Computed values

## WSeTe, nanosheet
RPBE results
remark: doubtful
conduction band minimum below the vacuum level: 3.21 eV

## NbScSr2O6 (Pmm2, No. 25), lattice parameters set to Ba2ScNbO6 values
rSCAN results
remark: doubtful
hole eff. mass (directional harmonic avg.): 1.548 m_0

## InB3N4 (Imm2, No. 44), at p = 3 GPa
r²SCAN+D3(BJ) results
N(E) within ~0.2 eV of E_F: 0.034 states/eV per atom

## FeRuBi2O6 (R3, No. 146), biaxially strained by -1.2% in the (0001) plane
DFT (PBE) results
remark: not the ground state
ε_⊥ (normal to the (0001) plane): 1.855 %

## hcp Mn (P63/mmc)
DFT (PBEsol) results
density: 8.843 g/cm³
mean nearest-neighbor separation: 2.435 Å
lattice parameter along the a axis: 2.452 Å
c-axis lattice parameter: 3.963 Å
shortest Mn–X distance (X any atom): 2.435 Å
experiment: Mn (I-43m): density = 7.42 g/cm³ (293 K)

## Ti2GaLiO6 (P4/mmm, No. 123)
DFT (PBE) results
atomic volume: 11.4 A^3/atom

## NbNaO2S (P4/mmm, No. 123), at p = 15 GPa
SCAN results
remark: doubtful
hole eff. mass (directional harmonic avg.): 0.228 m_0

## AlCo (P6_3/mmc, No. 194), antiferromagnetic order between adjacent (0001) planes
DFT (PBE) results
remark: doubtful: it includes the strain energy of another functional's geometry
E − E(FM start): -7.33 meV per Co atom

## hexagonal La2O3, biaxially strained by -1.5% in the (11-20) plane
DFT (PBEsol) results
lattice parameter along the a axis: 3.876 Å
c-axis lattice parameter: 5.945 Å
density: 6.890 g/cm³
mean nearest-neighbor separation: 2.402 Å
shortest La nearest-neighbour distance: 2.344 Å
d_max from La to its first coordination shell: 2.705 Å
experiment: unstrained La2O3 (P-3m1): a = 3.93, c = 6.139 Å (powder X-ray diffraction); unstrained La2O3 (hexagonal, P-3m1): density = 6.51 g/cm³ (X-ray)

## L12 Al3Li, [111] axis strained uniaxially by +0.75%
DFT-LDA results
N(E) within ~0.2 eV of E_F: 0.309 states/eV per atom
avg. Fermi velocity v_F: 12.02 10⁵ m/s
E(ε) − E(0): 0.248 meV/atom
uniaxial stress (tension positive): 0.746 GPa

## ZnAl3 (Pm-3m, No. 221)
DFT (PBE) results
remark: without LO-TO splitting
ω_max(Γ): 290 cm-1

## V3ScAs5 (P-62m, No. 189)
DFT (r2SCAN) results
magnetic moment: 0.39 μB per atom

## AgS4Br (I4_1/a, No. 88)
PET-OMat-S (machine-learned potential) results
remark: doubtful: it relaxed to a cell whose proportions differ from the given one's by over 8%; without LO-TO splitting
ω_max(Γ): 617 cm-1

## AuNaCl2 (P3m1, No. 156)
PBE+SOC results
formation energy per atom: -0.81 eV per atom

## In2SeS (P-3m1), -1.5% biaxial strain in the (0001) plane
PBE+D3(BJ) results
E(ε) − E(0): 3.377 meV/atom
mean in-plane stress (negative in compression): -1.300 GPa

## VN (P63/mmc), +1% biaxial strain in the (0001) plane
GFN1-xTB (tight binding) results
E(ε) − E(0): 3.124 meV/atom
mean in-plane stress (negative in compression): 3.216 GPa

## TiTaHf2N4 (Cmmm, No. 65)
DFT (PBEsol) results
formation energy per atom: -1.67 eV per atom

## W3MoS7Se (P3m1), +2% biaxial strain in the (0001) plane
GFN1-xTB (tight binding) results
atomic volume: 17.9 A^3/atom

## Al4CoTa (R-3m, No. 166)
AM05 results
N(E) within ~0.2 eV of E_F: 0.645 states/eV per atom

## CuAu-ordered AlInAs2 (P-4m2)
DFT (PBEsol) results
frequency of the lowest Γ-point optical mode (negative values denote imaginary frequencies): 67.51 cm-1

## SnPb (R-3m, No. 166)
DFT-LDA results
N(E) within ~0.2 eV of E_F: 0.499 states/eV per atom
avg. Fermi velocity v_F: 13.74 10⁵ m/s
total energy with respect to the P2/c structure: -21.36 meV/atom

## CdCu (Fd-3m, No. 227)
PET-OMat-S (machine-learned potential) results
frequency of the lowest Γ-point optical mode (negative values denote imaginary frequencies): 93.41 cm-1

## MgSrSe2 (R-3m, No. 166), biaxially strained by -0.75% in the (0001) plane
DFT (PBEsol) results
frequency of the lowest Γ-point optical mode (negative values denote imaginary frequencies): 117.0 cm-1

## MgHgPb3Te5 (R3m, No. 160), at p = 2 GPa
revPBE results
remark: doubtful: the gap is so narrow that the bands may be crossed or inverted
theoretical min. direct gap: 0.831 eV

## Li2CuF3 (I4/mmm, No. 139)
PET-MAD-S 1.6 (machine-learned potential) results
remark: doubtful: it relaxed to a cell whose proportions differ from the given one's by over 8%
elastic constant C44: 21.06 GPa

## TaZrCN (R3m, No. 160)
LAK results
N(E) within ~0.2 eV of E_F: 0.298 states/eV per atom
avg. Fermi velocity v_F: 7.338 10⁵ m/s

## ZnNiTe2 (R3m, No. 160)
DFT-LDA results
formation energy per atom: -0.14 eV per atom

## SnHfS4 (Cmmm, No. 65), biaxially strained by -1.6% in the (001) plane
DFT (PBEsol) results
atomic volume: 22.1 A^3/atom

## Mo2WTaS8 (Imm2, No. 44), ε_biax = +3.6% in the (010) plane, all other strains zero
PBE+D3(BJ) results
N(E) within ~0.4 eV of E_F: 0.211 states/eV per atom
E(ε) − E(0): 37.67 meV/atom
mean in-plane stress (negative in compression): 8.827 GPa

## ZnCuTi2Si4 (P-4m2, No. 115), biaxially strained by +3.6% in the (110) plane
DFT (PBEsol) results
N(E) within ~0.2 eV of E_F: 0.205 states/eV per atom
E(ε) − E(0): 31.53 meV/atom
mean in-plane stress (negative in compression): 9.680 GPa

## GeSi2 (Imm2)
GFN1-xTB (tight binding) results
remark: without LO-TO splitting
ω_max(Γ): 433 cm-1

## Ca2LaSiP (P4mm)
DFT (r2SCAN) results
theoretical min. direct gap: 0.342 eV